Simulation summary

With DFT (r2SCAN), we obtain for Fe5Al (C2/m) an incompressibility of 161 GPa. With DFT (r2SCAN), we obtain for Dy2OS2 (P21/c) an incompressibility of 100 GPa. With r²SCAN+rVV10, we obtain for K2CuBr3 (Pnma) an incompressibility of 21 GPa. Calculations on Ni6AlAs (P4/mmm) with DFT (r2SCAN) yield an incompressibility of 205 GPa. With DFT (r2SCAN), we obtain for ScSi3 (Cmcm) an incompressibility of 97 GPa. Calculations on Mn2Ir (Pnma) with DFT (r2SCAN) yield an incompressibility of 158 GPa. With DFT (r2SCAN), we obtain for CaZrP2 (R-3m) an incompressibility of 86 GPa. With DFT (r2SCAN), we obtain for CaLaCuAg (F-43m) an incompressibility of 51 GPa. With DFT (r2SCAN), we obtain for V7Ni (I4/mmm) an incompressibility of 194 GPa. With DFT (r2SCAN), we obtain for TaB2 (I41/amd) an incompressibility of 321 GPa. In the lab, TaB2 (AlB2-type hexagonal, P6/mmm) shows a bulk modulus of 336.3 GPa (powder, equation of state from high-pressure X-ray diffraction). With DFT (r2SCAN), we obtain for SrCaGe2N4 (I-4) an incompressibility of 123 GPa. With DFT (r2SCAN), we obtain for K2Cu2ThS4 (C2/m) an incompressibility of 41 GPa. Calculations on HfNiRhGa (F-43m) with DFT (r2SCAN) yield an incompressibility of 188 GPa. Calculations on Sr3Ag2Au4 (C2/m) with DFT (r2SCAN) yield an incompressibility of 51 GPa. With DFT (r2SCAN), we obtain for Zn3TeS2 (Cc) an incompressibility of 66 GPa. With DFT (r2SCAN), we obtain for Co3SnB (Pm-3m) an incompressibility of 188 GPa. With r²SCAN+rVV10, we obtain for C6H15N3OP2 (P-3) an incompressibility of 13 GPa. Calculations on Ba4SrInAl5 (P-6m2) with DFT (r2SCAN) yield an incompressibility of 29 GPa. Calculations on YMgPd4In2 (R-3m) with DFT (r2SCAN) yield an incompressibility of 115 GPa. Calculations on WMoTe2Se2 (P3m1) with r²SCAN+rVV10 yield an incompressibility of 46 GPa. Calculations on CdZnGe2As4 (I-4) with DFT (r2SCAN) yield an incompressibility of 65 GPa. With DFT (r2SCAN), we obtain for MgIr6Si4 (P-6m2) an incompressibility of 255 GPa. Calculations on Y2Sc3S6 (C2/m) with DFT (r2SCAN) yield an incompressibility of 83 GPa. With r²SCAN+U, we obtain for Zn2Fe7O12 (I41/amd) an incompressibility of 182 GPa.